Cu2ZnHfSe4 [I-42m]; DFT-PBE (remark: doubtful); mh* (harmonic average over directions): 2.400 m_0
2H-WS2, uniaxial [11-20] strain of -2.25%; GFN1-xTB (tight binding) (remark: doubtful: it relaxed to a cell whose proportions differ from the given one's by over 8%); mh* (harmonic average over directions): 0.677 m_0; strain energy: 5.680 meV per atom; stress along the uniaxial loading direction (positive for tension): -4.875 GPa; vs experiment: WS2 (single layer, P63/mmc): hole mass 0.4 m_e (monolayer, film, 110 K, ARPES)
AuAlCl4 [C2/m], under 3 GPa pressure; PBE+D3(BJ) (remark: doubtful); mh* (harmonic average over directions): 2.496 m_0
Sc2SeTe2, 2D sheet; optB88-vdW; mh* (harmonic average over directions): 0.191 m_0
Zn4S3O [Cm], +2.4% (010) biaxial strain; DFT-PBEsol; mh* (harmonic average over directions): 0.314 m_0; strain energy: 8.810 meV per atom; mean in-plane stress σ∥ (positive = tensile): 3.478 GPa
Mg4Zn3O7 [R-3m]; DFT-r2SCAN; mh* (harmonic average over directions): 1.314 m_0
PbZrO3 [I4/m], keeping the PbTiO3 lattice; DFT-PBE; mh* (harmonic average over directions): 1.197 m_0
Al3AsSb2 [P3m1]; DFT-r2SCAN; mh* (harmonic average over directions): 0.219 m_0
CdAlTlTe4 [I-4]; DFT-r2SCAN; mh* (harmonic average over directions): 0.248 m_0
Sr2ScTaO6 [R-3]; DFT-PBEsol (remark: doubtful); mh* (harmonic average over directions): 3.766 m_0
BAlN2 [P-4m2]; DFT-PBEsol (remark: doubtful); mh* (harmonic average over directions): 0.710 m_0
MgLa2O4 [I4/mmm]; PBE+rVV10L; mh* (harmonic average over directions): 1.880 m_0